Simulation summary

InGa5P3As3 [P3m1], at 4.5 GPa by HSE06@PBE -> calculated band gap 1.6 eV
hexagonal TiMo2ReS8 [#187], [11-20], [1-100] shear strain component = +1.5% by rev-vdW-DF2 -> calculated band gap 0.0 eV
tetragonal BaTiO3 [P4mm], +2.4% uniaxial strain along [001] by PBE -> calculated band gap 1.8 eV [experimental value: unstrained BaTiO3 (P4mm): band gap 3.55 eV (polycrystal, optical band gap)]
trigonal FePtCo [#156] by PBE -> calculated band gap 0.0 eV
ZnO [P63mc] by LAK -> calculated band gap 1.4 eV [experimental value: ZnO (wurtzite, P63mc): band gap 3.2 eV]
cubic GaP, (110) in-plane biaxial strain of +1% by PBEsol0 -> calculated band gap 2.8 eV [experimental value: unstrained GaP (zinc blende, F-43m): band gap 2.26 eV (indirect)]
tetragonal Ag6InSi [#123] by LAK -> calculated band gap 0.0 eV
HfZrBr4Cl4 [P2] by LDA -> calculated band gap 2.8 eV